Simulation summary

chalcopyrite BeGeP2 was studied in r2SCAN, where its calculated band gap equals 1.15 eV. Within HSE06, Ca2CoIrO6 [P21/c] is found to have a calculated band gap of 1.52 eV. Within an optimally tuned hybrid, CaSc2O4 [Pnma] is found to have a calculated band gap of 6.04 eV. Experiment gives MoSeS (P3m1) an optical gap of 1.68 eV (film, 1 layer, photoluminescence). Within r²SCAN+rVV10, trigonal MoSeS [P-3m1] is found to have a calculated band gap of 0.85 eV. Within HSE06, tetragonal MgBeTe2 [I-42d] is found to have a calculated band gap of 2.86 eV. Y4Ni3Al [Pmm2] was studied in r2SCAN, where its calculated band gap equals 0.00 eV. Within an optimally tuned hybrid, hexagonal HoTa7O19 [P-6c2] (remark: 4f levels left out) is found to have a calculated band gap of 5.33 eV. orthorhombic Ba2SrThTe7 [Imm2] was studied in HSE06, where its calculated band gap equals 0.71 eV. Within HSE06, Ca2HfO4 [Pbam] is found to have a calculated band gap of 5.47 eV. monoclinic K2GeOS2 [C2/m] was studied in HSE06, where its calculated band gap equals 4.09 eV. columbite-(Mn) (MnNb2O6) was studied in HSE06, where its calculated band gap equals 3.43 eV. α-LiAlH4 was studied in HSE06, where its calculated band gap equals 5.73 eV. cubic TlAlO2 [Fd-3m] was studied in r2SCAN, where its calculated band gap equals 2.64 eV. tetragonal MgInAlTe4 [I-4] was studied in r²SCAN+rVV10, where its calculated band gap equals 1.44 eV. Within HSE06, Bi3AlSb2O11 [Pc] is found to have a calculated band gap of 4.29 eV. Within HSE06, spinel MgCr2S4 is found to have a calculated band gap of 2.40 eV. Within r2SCAN, rhombohedral Sr3In(BO3)3 [R-3] is found to have a calculated band gap of 4.51 eV. Within HSE06, Ba3SrTi4O12 [I4mm] is found to have a calculated band gap of 3.32 eV. When LiZnP (F-43m) is measured, the band gap is 2.04 eV (direct). cubic LiZnP [F-43m] was studied in HSE06, where its calculated band gap equals 1.87 eV. SrIr2O6 [P-31m] was studied in r2SCAN, where its calculated band gap equals 0.34 eV. orthorhombic YTiB4 [Pbam] was studied in r2SCAN, where its calculated band gap equals 0.00 eV. triclinic CuNbO3F [P-1] was studied in r²SCAN+U, where its calculated band gap equals 2.54 eV. TlBa2Cr2F11 [I4/mmm] was studied in r²SCAN+U, where its calculated band gap equals 4.13 eV. rhombohedral TlSr2SbO6 [R-3] was studied in HSE06, where its calculated band gap equals 2.35 eV.